r2SCAN+SOC run on NbTa2C3 in C2/m finished: atomic volume = 11.1 Å3/atom
r2SCAN meta-GGA run on NbFePtPd in I-4m2 finished: magnetic moment per atom = 0.49 μB per atom
optPBE-vdW run on RuPtO4 in Cmmm, at 6 GPa finished: mean density of states in a window of roughly ±0.2 eV centred on EF = 0.667 states/eV per atom
DFT (PBEsol) run on In4Ni4BiSb3 in P-43m finished: mean density of states in a window of roughly ±0.4 eV centred on EF = 0.428 states/eV per atom, max. Γ phonon freq. (computed cell) = 186.6 cm-1, mixing enthalpy with respect to F-43m InNiSb and F-43m InNiBi = 1.581 meV/atom
DFT (PBEsol) run on GaNbO4 in I-4m2 finished: atomic volume = 12.1 Å3/atom; vs experimental value: GaNbO4 (C2): volume = 12.59 Å³/atom (diffraction)
OFR2 run on Ti2HfC in P63/mmc finished: formation energy from the elements = -0.53 eV per atom
r2SCAN0+SOC run on ordered ZnS0.25Se0.75 in R3m finished: calculated VBM–CBM gap = 3.35 eV
rev-vdW-DF2 run on LuInNb2O8 in Cm (remark: doubtful: it includes the strain energy of another functional's geometry) finished: formation energy from the elements = -2.73 eV per atom
r2SCAN meta-GGA run on Ge3TiO8 in Pmmm finished: Hill-averaged shear modulus GH = 135.0 GPa, VRH Young's modulus = 342.2 GPa, νH = 0.267, longitudinal wave velocity of the polycrystalline aggregate = 8.674 km s⁻¹, transverse elastic wave velocity in the polycrystal = 4.890 km s⁻¹
HSE06 hybrid DFT run on TlNO3 in R3m finished: atomic volume = 18.4 Å3/atom; vs experimental value: TlNO3 (Pnma): volume = 15.61 Å³/atom (300 K, diffraction)
HSE06 hybrid DFT run on Zr3RhGa3Ge2 in P-62m (remark: doubtful: it includes the strain energy of another functional's geometry) finished: formation energy from the elements = -0.75 eV per atom
DFT (PBEsol) run on MnFe2Pd3 in P4/mmm, on the lattice of MnFe2Co3 finished: magnetic moment per atom = 1.71 μB per atom
HSE06 hybrid DFT run on Mg2HgZnS4 in P3m1 finished: density ρ = 4.034 g/cc, nearest-neighbor distance averaged over all atoms = 2.430 angstrom, a = 4.008 angstrom, length of lattice vector c = 13.10 angstrom, average of the 4 shortest interatomic distances from the Mg site = 2.448 angstrom
vdW-DF3-opt2 run on rock-salt InSe in Fm-3m, +2.25% biaxial strain in the (001) plane, other dimensions held (remark: without LO-TO splitting) finished: ω_max(Γ) = 99 cm-1; vs experimental value: unstrained InSe (gamma (layered), R3m): highest zone-centre phonon = 227 cm⁻¹ (Raman)
DFT (PBEsol) run on CaIn2PbBr6 in R3 finished: average electronic part of the relative permittivity = 4.473, directionally averaged long-wavelength refractive index = 2.115, double refraction (ne − no) = -0.050
OFR2 run on W2Ta3 in C2/m finished: calculated VBM–CBM gap = 0.00 eV
HSE06 hybrid DFT run on ordered BaS0.25Se0.75 in Cmmm, +2.4% biaxial strain in the (100) plane, other dimensions held finished: calculated Eg (direct) = 2.921 eV
HSEsol run on BaAu2SiS3Se in P1 finished: calculated VBM–CBM gap = 1.71 eV
PET-MAD-S 1.6 (machine-learned potential) run on Zr2InS in R3m (remark: doubtful: it relaxed to a cell whose proportions differ from the given one's by over 8%) finished: bulk elastic modulus = 113 GPa
r2SCAN meta-GGA run on Nb4C2SeSTe2 in Cm, +0.5% biaxial strain in the (100) plane finished: calculated VBM–CBM gap = 0.00 eV
r2SCAN meta-GGA run on Zr2VFe3 in R-3m, at 16 GPa (remark: doubtful) finished: a = 4.931 angstrom, length of lattice vector c = 11.81 angstrom, density ρ = 8.032 g/cc, nearest-neighbor distance averaged over all atoms = 2.569 angstrom, shortest Fe–X distance (X in the first shell) = 2.429 angstrom, maximum first-shell bond length around iron = 2.869 angstrom
HSE06 hybrid DFT run on Pt5Pb in Cmmm finished: formation energy from the elements = -0.12 eV per atom
r2SCAN+D3(BJ) run on CO2 in R-3m, at 6 GPa finished: lowest optical-branch frequency at the BZ center (negative for an imaginary mode) = 251.2 cm-1
PET-MAD-S 1.6+D3(BJ) (machine-learned potential) run on TeS2 in C2, +6.75% shear strain between [001] and [010] (remark: doubtful: it relaxed to a cell whose proportions differ from the given one's by over 8%; without LO-TO splitting) finished: ω_max(Γ) = 413 cm-1
r2SCAN meta-GGA run on SrCuO6I in P312, -0.75% uniaxial strain along [1-100] (remark: without LO-TO splitting) finished: ω_max(Γ) = 707 cm-1
r2SCAN meta-GGA run on TiRu3 in P63/mmc finished: mean density of states in a window of roughly ±0.2 eV centred on EF = 1.154 states/eV per atom
r2SCAN meta-GGA run on ordered MgS0.8Te0.2 in I-4m2, -2% biaxial strain in the (001) plane finished: a = 4.058 angstrom, length of lattice vector c = 29.55 angstrom, density ρ = 2.576 g/cc, nearest-neighbor distance averaged over all atoms = 2.487 angstrom, shortest S–X distance (X in the first shell) = 2.458 angstrom, maximum first-shell bond length around sulfur = 2.468 angstrom
DFT (PBEsol) run on Sc2InGaO6 in P-3m1, -2% uniaxial strain along [0001] finished: lowest optical-branch frequency at the BZ center (negative for an imaginary mode) = 70.09 cm-1
DFT-LDA run on AgRhS2 in R-3m finished: formation energy from the elements = -0.45 eV per atom
DFT (PBEsol) run on Ga8NP7 in P-4m2 finished: lowest optical-branch frequency at the BZ center (negative for an imaginary mode) = 90.97 cm-1, direction-averaged lattice contribution to the thermal conductivity at 300 K = 56.39 W m⁻¹ K⁻¹, in-plane (⊥ c) lattice thermal conductivity at 300 K = 56.21 W m⁻¹ K⁻¹, lattice thermal conductivity κL along c at 300 K = 56.75 W m⁻¹ K⁻¹, directionally averaged lattice thermal conductivity at 300 K without isotope scattering = 59.54 W m⁻¹ K⁻¹
DFT (PBEsol) run on ordered InP0.5As0.5 in Pmc21 finished: atomic volume = 26.7 Å3/atom
TASK run on RaSrBr4 in R-3m finished: electron effective mass m* = 0.74 m₀